Calculated properties

CuIn5S4Se4 [P-42m] by HSE06 → calculated band gap 1.4 eV [experiment: CuIn5S4Se4 (phase not stated): band gap = 1.3 eV (film, spray-pyrolysed)]
La₄GeSi₃ [No. 25], +1.5% biaxial strain in the (001) plane, other dimensions held by HISS → calculated band gap 0.0 eV
InAg₂F₅ [No. 63], -0.5% biaxial strain in the (010) plane by evGW0@r²SCAN → calculated band gap 4.2 eV
Ti5NbCu6 [Immm], on the lattice of Ti5NbIr6 by HSE06 → calculated band gap 0.0 eV
Pd₂CaSrO₆ [No. 38], -2.4% uniaxial strain along [010], other dimensions held by HSE06 → calculated band gap 2.2 eV
Al₆N₅As [No. 146], +1% biaxial strain in the (0001) plane by HSE06 → calculated band gap 3.1 eV
MgZnIn4O8 [Amm2] by HSE06 → calculated band gap 2.5 eV
Hf₃C₂Sb [No. 194] by r²SCAN+rVV10 → calculated band gap 0.0 eV
V₂Ta₂NiCo₆ [No. 156], -1.5% biaxial strain in the (0001) plane by HSEsol → calculated band gap 0.0 eV
cubic BaFeO3 [Pm-3m] by PBEsol+DMFT → calculated band gap 0.0 eV
AlMn₂B₂ MAB phase by optPBE-vdW → calculated band gap 0.0 eV [experiment: band gap = 0 eV (metallic, no gap)]
CH4P2Te [P21212], at 0.5 GPa by HSE06+D3 → calculated band gap 1.0 eV
MnMg₄STe₄ [No. 82] by HSE06 → calculated band gap 2.9 eV
PtZr₇Si₈ [No. 8] by HSEsol → calculated band gap 0.0 eV
ilmenite CdSnO3 [R-3] by WC → calculated band gap 1.0 eV [experiment: band gap = 3.07 eV (ilmenite)]
Mn₂WGe [No. 123], +0.75% biaxial strain in the (001) plane by HSE06 → calculated band gap 0.0 eV
Ga₄Pb₄GeS₁₂ [No. 114] by TASK → calculated band gap 3.5 eV [experiment: band gap = 2.35 eV (optical spectrum)]
Bi₂Se₃ [No. 159], +1% biaxial strain in the (10-10) plane by revM06 → calculated band gap 2.6 eV [experiment: unstrained Bi2Se3 (R-3m): band gap = 0.3 eV (298 K)]
Bi₂Sr₂O₂Se₃ [No. 12], -1.5% biaxial strain in the (001) plane by PBEsol+D3(BJ) → calculated band gap 1.2 eV
In5Ga2PSb6 [R3m], -1% biaxial strain in the (0001) plane by HSE06 → calculated band gap 0.0 eV
PbSrF₆ [No. 148] by optPBE-vdW → calculated band gap 2.7 eV
BiAgCa [No. 129] by PBEsol → calculated band gap 0.0 eV
cyclohexasulfur (S) by HSE06+D3 → calculated band gap 3.4 eV [experiment: S (orthorhombic, Fddd): band gap = 2.6 eV]
YLaO₃ [No. 148], +1.5% biaxial strain in the (11-20) plane by LDA (VWN) → calculated band gap 3.9 eV